Simulation summary

At the PET-OMat-S (machine-learned potential) level, δ′-Ti2N [I41/amd] (+3% biaxial strain in the (001) plane) shows a total energy per atom referenced to zero strain of 29.05 meV atom⁻¹ and a ⟨σ_∥⟩ (tension positive) of 11.19 GPa.

According to PBEsol, the scandium indium gallium oxide Sc₂InGaO₆ [P6̄m2, no. 187] has a CBM effective mass of 0.39 m_0.

According to r2SCAN, the strontium calcium hafnium oxide Sr₂CaHf₃O₉ [P4/mmm, no. 123] (at 4.5 GPa) has an a-axis lattice constant of 4.061 Å, a c lattice constant of 12.18 Å, a crystallographic density D_x of 7.394 g/cm³, an average nearest-neighbor distance ⟨d_NN⟩ of 2.194 Å and an average distance from the Hf site to its 6 nearest neighbors of 2.031 Å.

According to revPBE, the yttrium scandium nitride YSc₇N₈ [P2/m, no. 10] (under biaxial strain of -3% in the (001) plane) has a volume per atom of 11.5 Å^3/atom.

At the PBE level, the copper niobium oxide CuNbO₃ [C2/m, no. 12] shows a volume per atom of 15.7 Å^3/atom.

According to PBE, Nb₂TaCN₂ [Immm, no. 71] (under biaxial strain of +3% in the (001) plane) has a N(E) within ~0.2 eV of E_F of 0.466 states/eV per atom, a total energy per atom referenced to zero strain of 32.57 meV atom⁻¹ and a ⟨σ_∥⟩ (tension positive) of 15.11 GPa.

According to GW (G0W0@PBE), 2H-WSe2 [P63/mmc] (+2.4% biaxial strain in the (0001) plane) has a computed band gap E_g of 1.20 eV. When unstrained WSe2 (P63/mmc) is measured, the band gap is 1.2 eV (indirect).

According to r2SCAN, the chromium telluride Cr₃Te₄ [C2/m, no. 12] (spin polarization neglected) (remark: doubtful: it includes the strain energy of another functional's geometry) has a total energy with respect to the ferromagnetically initialized calculation of 1520 meV per Cr atom.

According to revPBE, hexagonal Na3Sb [P63/mmc] (remark: without LO-TO splitting) has a highest-frequency Γ mode without LO–TO splitting of 198 cm-1.

At the GW (G0W0@PBE) level, Cs2IBr [P4/mmm] shows a computed minimum direct energy gap of 5.842 eV.

At the GFN1-xTB (tight binding) level, the hafnium titanium oxide HfTi₃O₈ [C222, no. 21] shows a volume per atom of 10.7 Å^3/atom.

At the MACE-MPA-0 (machine-learned potential) level, WMo2N3 [P-6m2] shows a formation energy of -0.34 eV atom⁻¹.

According to r2SCAN, an ultrathin sheet of hafnium zirconium titanium selenide HfZrTiSe₆ has a computed minimum direct energy gap of 0.380 eV.

According to PBEsol, Co₃Ti₃Ge₂Si [P6̄, no. 174] (+2.4% uniaxial strain parallel to [11̄00]) has a N(E) within ~0.2 eV of E_F of 0.824 states/eV per atom, a total energy per atom referenced to zero strain of 5.125 meV atom⁻¹ and a σ (uniaxial, tension positive) of 5.015 GPa.

At the LDA level, TiZrSn₂O₄S₂ [I4mm, no. 107] shows a crystallographic density D_x of 5.127 g/cm³, an average nearest-neighbor distance ⟨d_NN⟩ of 2.129 Å, an a-axis lattice constant of 5.416 Å, a c lattice constant of 11.14 Å and an average distance from the Sn site to its 4 nearest neighbors of 2.438 Å.

At the PBEsol level, alpha-aluminum shows a volume per atom of 16.2 Å^3/atom. Experiment gives it a volume of 16.60 Å³/atom (diffraction).